{"compound": "YWO₄(010)", "space_group": "Cmmm", "system": "13.8-Å-thick slab", "method": "DFT-HSE06", "electron work function [eV]": 3.84}
{"compound": "CoNiCu₂(11-20)", "space_group": "R-3m", "system": "3.7-Å-thick slab", "method": "DFT-HSE06", "remark": "doubtful: the cells may be in different spin or electronic states, so their differences needn't come from the stated change", "electron work function [eV]": 4.20}
{"compound": "Sr₂PdAuIn₄(010)", "space_group": "Amm2", "system": "6.8-Å-thick slab", "method": "r2SCAN+SOC", "electron work function [eV]": 3.39}
{"compound": "NbAu₂Ag", "system": "slab model of the (110) surface, thickness ≈ 8 Å, Cu substituted for the outermost Ag", "method": "DFT-PBEsol", "electron work function [eV]": 4.58}
{"compound": "RuZn₃(100)", "space_group": "I4/mmm", "system": "3.7-Å-thick slab", "method": "DFT-HSE06", "electron work function [eV]": 3.70}
{"compound": "GaO", "system": "slab model of the (110) surface, thickness ≈ 9 Å", "method": "N12", "electron work function [eV]": 4.92}
{"compound": "MgZnIn(11-20)", "space_group": "P-6m2", "system": "11.6-Å-thick slab", "method": "DFT-HSE06", "electron work function [eV]": 4.11}
{"compound": "hcp Co", "space_group": "P63/mmc", "system": "(0001) surface, 17.9 Å film", "method": "DFT (LDA)", "electron work function [eV]": 5.41, "measured": "work function 5.1 eV (hcp, (0001) face, 300 K, photoemission)"}
{"compound": "Sc₂Ir₆B(111)", "space_group": "Fm-3m", "system": "18.4-Å-thick slab", "method": "r2SCAN+SOC", "electron work function [eV]": 5.16}
{"compound": "CaBe2Ge2-type SrPd₂Sb₂(100)", "system": "6.9-Å-thick slab", "method": "optB88-vdW", "electron work function [eV]": 4.04}
{"compound": "ordered LaIn₀.₅Ga₀.₅(110)", "space_group": "Fm-3m", "system": "16.2-Å-thick slab", "method": "DFT-HSE06", "electron work function [eV]": 3.00}
{"compound": "Nb₈Rh(110)", "space_group": "I4/mmm", "system": "6.8-Å-thick slab", "method": "r2SCAN+rVV10", "electron work function [eV]": 4.71}
{"compound": "CoGa2Al6", "space_group": "Immm", "system": "(001) surface, 6.2 Å film", "method": "DFT-PBEsol", "electron work function [eV]": 4.43}
{"compound": "RuPdP(110)", "space_group": "F-43m", "system": "5.9-Å-thick slab", "method": "DFT-PBEsol", "electron work function [eV]": 4.98}
{"compound": "Ca₂Cu₂Ga(010)", "space_group": "C2/c", "system": "11.1-Å-thick slab", "method": "DFT-r2SCAN", "electron work function [eV]": 3.13}
{"compound": "Nb₂PdAl₃(10-10)", "space_group": "P6₃/mmc", "system": "13.5-Å-thick slab", "method": "DFT-PBEsol", "electron work function [eV]": 4.12}
{"compound": "Ca2MgRh2", "space_group": "P4/mbm", "system": "(100) surface, 6.9 Å film", "method": "DFT-PBEsol", "electron work function [eV]": 3.08}
{"compound": "Sr₂AuBi", "system": "slab model of the (110) surface, thickness ≈ 8 Å", "method": "DFT-PBEsol", "electron work function [eV]": 3.18}
{"compound": "Fe₂Co₃Pt₄(001)", "space_group": "C2/m", "system": "7.5-Å-thick slab", "method": "EV93", "electron work function [eV]": 3.84}
{"compound": "MgIrGe(001)", "space_group": "P4/nmm", "system": "12.3-Å-thick slab", "method": "DFT (LDA)", "electron work function [eV]": 3.60}
{"compound": "CrNi₂(001)", "space_group": "I4/mmm", "system": "16.0-Å-thick slab", "method": "r2SCAN+rVV10", "electron work function [eV]": 4.51}
{"compound": "PtNiAl₂(110)", "space_group": "Fm-3m", "system": "4.2-Å-thick slab", "method": "DFT-r2SCAN", "electron work function [eV]": 4.92}
{"compound": "Mg₃Y₃Pt₂Al(10-10)", "space_group": "P-62m", "system": "6.4-Å-thick slab", "method": "mBEEF", "electron work function [eV]": 3.15}
{"compound": "TaRuCo₂(100)", "space_group": "I4/mmm", "system": "9.2-Å-thick slab", "method": "DFT-r2SCAN", "electron work function [eV]": 4.49}
{"compound": "MgLa3Al", "space_group": "Cmcm", "system": "(001) surface, 10.9 Å film", "method": "r2SCAN+D3(BJ)+SOC", "electron work function [eV]": 3.23}
{"compound": "Ca₆ZnAl(100)", "space_group": "I4/mmm", "system": "13.2-Å-thick slab", "method": "HSEsol", "electron work function [eV]": 3.00}
{"compound": "Fe5Pt2Pd2Ni", "space_group": "P4mm", "system": "(110) surface, 3.7 Å film", "method": "DFT-r2SCAN", "electron work function [eV]": 4.72}
{"compound": "NiAg₂Cu₄(11-20)", "space_group": "R3m", "system": "4.0-Å-thick slab", "method": "DFT-PBEsol", "electron work function [eV]": 4.49}
{"compound": "Ti₂AlC(11-20)", "space_group": "R3m", "system": "9.1-Å-thick slab", "method": "r2SCAN+D3(BJ)-ATM", "electron work function [eV]": 2.98}
{"compound": "NbMo₂Se₆", "system": "Nb(Mo)⁰ (site 2 of 2) in a sheet, 27-site supercell", "method": "DFT-r2SCAN", "electron work function [eV]": 5.61}
{"compound": "La₂AsSe(110)", "space_group": "P4/mmm", "system": "6.1-Å-thick slab", "method": "HISS", "electron work function [eV]": 2.63}
{"compound": "Mg₃Si₂", "system": "slab model of the (100) surface, thickness ≈ 8 Å, In substituted for the outermost Mg", "method": "DFT-r2SCAN", "electron work function [eV]": 3.87}